vdW-DF gives BaSrZr2O6 (Fm-3m) an electron band mass of 0.50 mₑ. r2SCAN meta-GGA predicts that HgBr (No. 139) (ε = +1.6% along [100], all other strain components zero) (remark: doubtful) has a direction-averaged hole mass mh (harmonic mean) of 0.761 mₑ. PET-MAD-S 1.6 (machine-learned potential) predicts that corundum-type In2O3 (R-3c) (-2.4% biaxial strain in the (0001) plane) has a cell volume per atom of 12.4 Å³ per atom. Measurements on unstrained In2O3 (R-3c) find a volume of 12.61 Å³/atom (diffraction). DFT (PBE) predicts that AgCuO2 (No. 12) has a cell parameter along the b axis of 2.821 angstrom, a length of lattice vector c of 5.975 angstrom, a volumetric mass density of 6.488 g/cm³, an average distance from each atom to its closest neighbor of 1.939 angstrom, an angle between the a and c axes of the conventional cell of 109.6 deg and a smallest first-neighbour distance of oxygen of 1.874 angstrom. Experimentally, it has a = 6.062, b = 2.802, c = 5.859 Å (powder X-ray diffraction, on the paper's own axes). DFT-LDA gives Ca2AsCl (P3m1) an electron band mass of 0.31 mₑ. EAM (force field) gives TiAl (No. 187) (-3% (0001) biaxial strain) a min. optical phonon freq. at Γ (imag. as negative) of 106.6 cm⁻¹. PBE0@PBE predicts that ZrSi3C4 (P3m1) has a calculated lowest direct bandgap of 1.707 eV. MACE-MPA-0 (machine-learned potential) gives CoCuNi (P3m1) (remark: without LO-TO splitting) a highest Γ-point phonon frequency of 245 cm⁻¹.